Simulation summary

Within DFT-PBEsol, Cs2CuNbSe4 (Fddd) is found to have a lattice constant a of 5.720 Å, a lattice constant b of 14.46 Å and a c of 25.17 Å. Experiment gives it a = 5.804, b = 14.486, c = 25.418 Å (293 K, X-ray diffraction, on the paper's own axes).
Within DFT (r2SCAN), the (11-20) surface of WC-type MoN (P-6m2) (4.3 Å film) is found to have an average distance from each atom to its closest neighbor of 2.088 Å, a slab thickness between the outermost nuclei of 2.707 Å and a minimum interatomic distance of 2.061 Å.
The (010) surface of Ta₂O₅ (tantalum(V) oxide) (No. 65) (6.4 Å slab) was studied in HSE06@PBE, where its IP equals 6.80 eV.
Ge substituting for As in Al2SbAs (P-4m2) (1 in 8) was studied in SevenNet-l3i5 (machine-learned potential), where its substitution energy E_sub equals 0.80 eV.
Within HSE06@PBE, a (010)-oriented slab of Al₂GaN₃ (around 14 Å thick, {110} surface in the parent cubic setting) is found to have a theoretical E_gap of 3.61 eV.
A neutral Ru-on-Co antisite in CoIrRu (No. 156) (calculated in a cell of 27 atoms) was studied in DFT (r2SCAN) (remark: doubtful), where its total magnetization of the cell equals 14.48 Bohr magnetons.
Within PET-OMAD-S (machine-learned potential), the (010) surface of AsPTiW (No. 44) (6.6 Å slab) is found to have a surface energy per unit area of 2.32 J/m².
Within DFT (LDA), the (100) surface of ordered AlSe₀.₅S₀.₅ (No. 31) (11.2 Å slab) (remark: doubtful: it includes the strain energy of another functional's geometry) is found to have a surface energy per unit area of 0.71 J/m².